Computed values

Task: estimate the r2SCAN+rVV10 result for Cs2TeBr4I2 [I4/mmm].
Answer: electron band mass 0.34 mₑ

Task: estimate the HSE06 result for InGa2B2As5 [No. 160] (pressure: 1.5 GPa).
Answer: volume per atom 19.7 Å^3/atom

Q: What does TM give for BaPbNb2N2O4 [No. 107] (remark: doubtful: the cell and its end members may not have kept one structure)?
A: The mixing energy relative to PbNbNO2 and BaNbNO2 in the I4cm structure is 4.548 meV atom⁻¹.

Q: What does r2SCAN give for ZnCdGa4O8 [No. 12] (under +2.4% shear between [001] and [010])?
A: The elastic strain energy is 1.058 meV atom⁻¹ and the τ is 1.305 GPa.

Task: estimate the r2SCAN result for Cs5RbCl2Br4 [No. 12].
Answer: maximum zone-centre phonon frequency ω_max of the modelled cell 118.2 cm⁻¹ and mixing energy relative to Cs3ClBr2 and Rb3ClBr2 in the Immm structure 3.584 meV atom⁻¹

Q: What does PBEsol give for In5As3O3 [Pmm2]?
A: The ΔHf is -0.60 eV/atom.

Q: What does HSE06+BSE give for Zr2TiSiO8 [No. 44] (at the lattice parameters of Zr2TiGeO8)?
A: The binding energy of the lowest Q = 0 exciton is 0.581 eV and the real part of the complex refractive index at 589 nm with excitonic effects is 2.282.

Task: estimate the HSE06 result for Ba2V3O9 [P21].
Answer: volume per atom 15.1 Å^3/atom
When Ba2V3O9 (P21) is measured, the volume is 14.70 Å³/atom (diffraction).

Task: estimate the HSE06 result for Li2CdSnS4 [No. 121].
Answer: computed bandgap energy 3.05 eV
In experiments on Li2CdSnS4 (Pmn21), the band gap is 3.26 eV (powder, diffuse reflectance).

Task: estimate the r2SCAN result for CaYAgGa [No. 216].
Answer: D(E) averaged from about 0.2 eV below to about 0.2 eV above EF 0.499 states/eV per atom, average band velocity magnitude at EF 5.713 10⁵ m/s, orientationally averaged unscreened plasma frequency 4.576 eV and orientation-averaged ρλ product 14.04 10⁻¹⁶ Ω m²

Q: What does PBEsol give for Mn3Pt [No. 221] (biaxial ε∥ = +1%, (110) plane) (remark: doubtful)?
A: The D(E) averaged from about 0.2 eV below to about 0.2 eV above EF is 0.605 states/eV per atom, the average band velocity magnitude at EF is 3.814 10⁵ m/s, the electron spin polarization in an energy window around EF is -16.11 %, the maximum local spin moment is 2.596 μB, the elastic strain energy is -133.5 meV atom⁻¹ and the mean biaxial stress (tension positive) is -3.607 GPa.
Measurements on Mn3Pt (Pm-3m) find an ordered moment of 3 μB (for Mn, give or take 0.3, at 77 K, by neutron diffraction, on a powder).

Task: estimate the LDA result for YScIn2N4 [No. 12] (remark: doubtful: it includes the strain energy of another functional's geometry).
Answer: ΔHf -1.12 eV/atom

Task: estimate the HSE06 result for dibarium stannate (Ba2SnO4) [No. 69] (at the lattice parameters of Sr2SnO4).
Answer: mean nearest-neighbour distance 2.129 Å and ⟨dNN⟩ (Ba site, 8-fold coordination) 2.750 Å

Task: estimate the WC result for TaPd2 [No. 63].
Answer: D(E) averaged from about 0.2 eV below to about 0.2 eV above EF 0.590 states/eV per atom

Q: What does HSE06 give for 10H-ZnS [P63mc] (+0.75% biaxial strain in the (11-20) plane)?
A: The computed minimum direct band gap is 3.308 eV.
As measured, unstrained ZnS (zinc blende, F-43m) has a band gap of 3.68 eV (direct, bulk).

Task: estimate the r2SCAN result for Si4GeSn3 [No. 160] (biaxial ε∥ = +2%, (0001) plane).
Answer: a-axis lattice constant 4.227 Å, cell length c 40.89 Å, crystallographic density Dx 4.261 g cm⁻³, mean nearest-neighbour distance 2.515 Å, minimum first-shell coordination distance d_min of Sn 2.580 Å and longest Sn–neighbour distance in the first coordination sphere 2.727 Å

Q: What does r2SCAN+D3(BJ)-ATM give for CaC2-III [C2/m]?
A: The computed bandgap energy is 2.59 eV.

Task: estimate the PBEsol result for Heusler Co2MnSb [Fm-3m] (at 6 GPa).
Answer: volume per atom 12.6 Å^3/atom

Q: What does r2SCAN+SOC give for V3W2Al [No. 123]?
A: The volume per atom is 14.4 Å^3/atom.

Q: What does SevenNet-l3i5 (machine-learned potential) give for Na2AlGaSe4 [No. 121]?
A: The ΔHf is -0.95 eV/atom.

Task: estimate the PBEsol result for Hf2Zn3Ga [Pmm2] (remark: without LO-TO splitting).
Answer: maximum zone-center phonon frequency (no LO-TO splitting) 260 cm⁻¹

Task: estimate the PBEsol result for Ta2HfVN4 [No. 99].
Answer: volume per atom 10.3 Å^3/atom

Q: What does vdW-DF-cx give for As2SSe2 [No. 166] (biaxial ε∥ = -1.5%, (0001) plane) (remark: without LO-TO splitting)?
A: The maximum zone-center phonon frequency (no LO-TO splitting) is 269 cm⁻¹.

Q: What does HSE06 give for SrPdCl4 [No. 140]?
A: The computed bandgap energy is 2.57 eV.

Q: What does PBEsol give for SrCd2O3 [P-3m1]?
A: The volume per atom is 14.1 Å^3/atom.

Q: What does LDA give for LiGaGe [No. 216]?
A: The computed bandgap energy is 0.00 eV.

Task: estimate the r2SCAN result for CaRuNiO6 [No. 149].
Answer: volume per atom 11.9 Å^3/atom

Q: What does LDA give for cadmium(II) selenide (CdSe) [No. 152] (remark: doubtful)?
A: The D(E) averaged from about 0.2 eV below to about 0.2 eV above EF is 0.306 states/eV per atom.

Task: estimate the r2SCAN+D3(BJ) result for TaW2MoSi8 [No. 47].
Answer: D(E) averaged from about 0.4 eV below to about 0.4 eV above EF 0.197 states/eV per atom

Q: What does N12 give for CaPdAgSi2 [I-4m2]?
A: The volume per atom is 17.5 Å^3/atom.

Q: What does TM give for MgHg3S4 [No. 12] (remark: doubtful: it includes the strain energy of another functional's geometry)?
A: The ΔHf is -0.43 eV/atom.

Task: estimate the PBEsol result for TaCoNiCu [No. 47] (remark: without LO-TO splitting).
Answer: maximum zone-center phonon frequency (no LO-TO splitting) 249 cm⁻¹